Calculations on antimony at the magnesium position in MgPb₃S₄ in C2/m (1 in 6) with DFT-HSE06 (remark: doubtful) yield a ΔE_sub of 3.2 eV.

With DFT-r2SCAN, we obtain for a neutral vacant indium site (site 5 of 7) in In₇P₃AsSb₃ in Cm (42-atom cell) a calculated HOMO-LUMO energy gap ΔE_HL of 0.000 eV.

With DFT-r2SCAN, we obtain for K substituting for Ba (10-fold site) in BaS3 in P21212 (1 in 8) a lattice parameter along the a axis of 8.442 angstrom, a unit-cell parameter b of 10.11 angstrom, a c-axis length of 5.117 angstrom, a ⟨d_NN⟩ (dopant site, 10-fold coordination) of 3.425 angstrom and a ΔV_atom/V_atom of 0.585 %.

Calculations on the (101̄1) face of Mo₃N₂ in R3̄m (9.8 Å film) with mBEEF (remark: doubtful: it includes the strain energy of another functional's geometry) yield a surface formation energy of 2.4 J/m².

Calculations on In2Ag12AlGa in I4/mmm with rVV10 yield an electronic density of states near the Fermi level (within about 0.4 eV) of 0.322 states/eV per atom and an enthalpy of mixing ΔH_mix from the P4/mmm end members InAg₆Al and InAg₆Ga of 0.017 meV atom⁻¹.

Calculations on neutral antisite cobalt on the indium sublattice (next to 1 Co, 4 Hf, 5 In and 2 Zr) in Hf₂Zr₂Co₂In₅ in P2/m (33-atom cell, from the pure elements) with SevenNet-l3i5 (machine-learned potential) yield an E_f of 0.8 eV.

Calculations on the (101) face of NbSn₂ in I4/mcm (4.3 Å film) with PBEsol+DMFT yield a calculated band-gap energy of 0.0 eV. Experiment gives bulk NbSn2 (Fddd) a band gap of 0 eV (a metal, no gap).

With mTASK, we obtain for Sc₄AlInN₆ in Cmmm an electron band mass of 0.34 m0.

Calculations on a neutral vacant manganese site (site 1 of 2) in Sr₃Mn₂FeO₉ in P3m1 (45-atom cell) with DFT-PBEsol yield an electronic density of states near the Fermi level (within about 0.4 eV) of 0.348 states/eV per atom, a spin polarisation near the Fermi level of -26.67 %, a net magnetic moment of the simulation cell (spin only) of 6.996 μB and a max. atomic spin moment m_s of 2.333 μB.

With r2SCAN+SOC, we obtain for a neutral vacant zinc site in SrMg₂Zn₂ in I4/mmm (25-atom cell) an electronic density of states near the Fermi level (within about 0.4 eV) of 0.574 states/eV per atom.

Calculations on fluorine at the oxygen position (site 3 of 4) in lanarkite-type Pb₂MoO₅ (1 in 20) with PBE0-1/3 (remark: doubtful: differences from other cells or methods may come from unequal k-meshes, smearings or other settings) yield a max. atomic spin moment m_s of 0.458 μB.

Calculations on the (001) surface of TaSi in P213 (10.0 Å film) with DFT-HSE06 yield a vacuum work function of 4.1 eV.